the ZnPd3Mg2 (110) surface in P4/mmm (6.3 Å film) was studied in DFT (r2SCAN), where its DOS within ~0.2 eV of EF equals 0.436 states/eV per atom.

V2Sn2S3Se5 in Cm was studied in HSE12s, where its net spin moment equals 0.2 μB/atom.

Within DFT (r2SCAN), the ScSb (11-20) surface in P6_3/mmc (10.2 Å film) is found to have a mean nearest-neighbor separation of 2.859 Å, a height difference between the highest and lowest nuclei in the film of 8.659 Å and a shortest interatomic contact of 2.821 Å.

A neutral titanium-on-aluminum antisite defect in AlTi2 in P-62m (36-atom cell) was studied in DFT (LDA), where its DOS within ~0.4 eV of EF equals 0.898 states/eV per atom.

Within HSEsol, the Au2PdMg8 (001) surface in Immm (12.5 Å film) is found to have a DOS within ~0.2 eV of EF of 0.327 states/eV per atom.

An iodine atom occupying a tellurium lattice site (site 1 of 4) in ordered Hf0.5Zr0.5TaTe4 in P-3m1 (1 in 24) was studied in r²SCAN+D3(BJ)-ATM, where its ΔE_sub equals -0.4 eV.

Within SCAN+rVV10, the EuCsS2 (11-20) surface in R-3m (4.1 Å film) is found to have a largest local magnetic moment (spin contribution) of 6.274 μ_B.

Within hybrid DFT (HSE06), CdCu2GeSe2Te2 in C2 (remark: doubtful) is found to have a computed largest gap near EF of 0.766 eV.

Within r²SCAN+D3(BJ), perovskite AlTi3C is found to have a DOS within ~0.4 eV of EF of 0.630 states/eV per atom.

A scandium atom occupying a barium lattice site in NiBaO3 in P6_3mc (1 in 6) was studied in LDA+U, where its total magnetic moment per cell equals 1.001 μ_B and its largest local magnetic moment (spin contribution) equals 0.510 μ_B.

Within r²SCAN+rVV10, Cu substituting for Ge in Mg2GeO4 in Fd-3m (12.5% Cu) is found to have a total magnetic moment per cell of 3 μ_B and a largest local magnetic moment (spin contribution) of 1.108 μ_B.

the MnAuCs2Br6 (100) surface in I4/mmm (7.7 Å film) was studied in DFT-PBEsol, where its net spin moment equals 0.4 μB/atom.

Within SOGGA, the TiLiRb2Cl6 (10-10) surface in P-3m1 (6.0 Å film) is found to have a work function Φ of 3.2 eV.

Within BLYP, a boron atom occupying a tellurium lattice site (3-fold site) in Mo3Te4 in R-3 (1 in 16) (remark: doubtful: it includes the strain energy of another functional's geometry) is found to have a ΔE_sub of 2.2 eV.

ordered Sn0.25Si0.25Ge0.5 in Cm was studied in r²SCAN0, where its computed largest gap near EF equals 1.371 eV and its computed energy separation between the highest filled and lowest empty states equals 1.371 eV.

Within hybrid DFT (HSE06), the PdCo5 (10-10) surface in P-3m1 (4.4 Å film) (remark: doubtful: it includes the strain energy of another functional's geometry) is found to have a surface energy of 1.8 J m-2.

A neutral germanium-on-carbon antisite defect in InSc4GeC2 in P-6m2 (32-atom cell) was studied in DFT-PBEsol, where its DOS within ~0.4 eV of EF equals 0.522 states/eV per atom.

Within DFT (r2SCAN), IrSc5LuO12 in P1 is found to have a net spin moment of 0.2 μB/atom.

As measured, FePt3 (Pm-3m) has a volume of 14.42 Å³/atom (diffraction). FePt3 in P63/mmc was studied in DFT-PBEsol, where its volume per atom equals 14 Å³ per atom.

Within hybrid DFT (HSE06), the Rh2Sr (10-10) surface in P6_3/mmc (9.3 Å film) is found to have a work function Φ of 2.5 eV.

Within DFT (r2SCAN), a silicon atom occupying an aluminum lattice site (4-fold site) in AlInMgO4 in Cm (1 in 4) is found to have a unit-cell edge length a of 10.38 Å, a unit-cell edge length b of 6.118 Å, a c of 6.244 Å, a mean dopant-site bond length (CN = 4) of 1.667 Å and a relative change in volume per atom of 2.688 %.

Mo15Si2Sb10 in Cm (close pair) was studied in hybrid DFT (HSE06), where its DOS within ~0.4 eV of EF equals 0.387 states/eV per atom.

An aluminum atom occupying a nickel lattice site (10-fold site) in Ni4Pd3PtSi8 in Pm (1 in 8) was studied in hybrid DFT (HSE06), where its DOS within ~0.4 eV of EF equals 0.232 states/eV per atom.

Within hybrid DFT (HSE06), Sr2AgGa3 in Fmmm is found to have a DOS within ~0.4 eV of EF of 0.471 states/eV per atom.

Within hybrid DFT (HSE06), a neutral titanium-site vacancy (next to 1 C, 2 N and 3 O) in Ti6CN2O3 in P-1 (36-atom cell, from the pure elements) (remark: doubtful: it includes the strain energy of another functional's geometry) is found to have a formation enthalpy of 1.4 eV.

Nb substituting for Zr (next to 4 S and 2 Se) in ZrSSe in Pm (1 in 8) was studied in HSE06+D3(BJ), where its computed energy separation between the highest filled and lowest empty states equals 0.000 eV.

Pb4Al4PdNi3 in P-43m was studied in EAM (force field), where its highest phonon frequency at q = 0 for the cell used in the calculation equals 182.8 1/cm and its E_mix (ref. NiAlPb and PdAlPb, both F-43m) equals 2.033 meV per atom.

A molybdenum atom occupying a vanadium lattice site in VNiO4 in Imma (1 in 6) was studied in hybrid DFT (HSE06), where its ΔE_sub equals 0.8 eV.

Within SevenNet-l3i5 (machine-learned potential), a neutral silver-site vacancy (site 1 of 2) in SnAg2SrS3Se in P1 (32-atom cell, from the pure elements) is found to have a formation enthalpy of 0.2 eV.

Within r²SCAN+D3(BJ), a magnesium atom occupying a tantalum lattice site (site 3 of 3) in 4Ha-TaSe2 (1 in 16) (remark: doubtful: the cells may differ in a second way, such as a distortion that only some of them made, so their differences needn't come from the stated change) is found to have a ΔE_sub of 1.4 eV.

GaAl3AsP2Bi in Cm was studied in r²SCAN+D3(BJ), where its E_mix (ref. GaAl3P3Bi and GaAl3As3Bi, both R3m) equals 2.428 meV per atom.

Within DFT (r2SCAN), In5NiCo4 in P4/mmm (remark: doubtful; without LO-TO splitting) is found to have an ω_max(Γ) of 202 1/cm.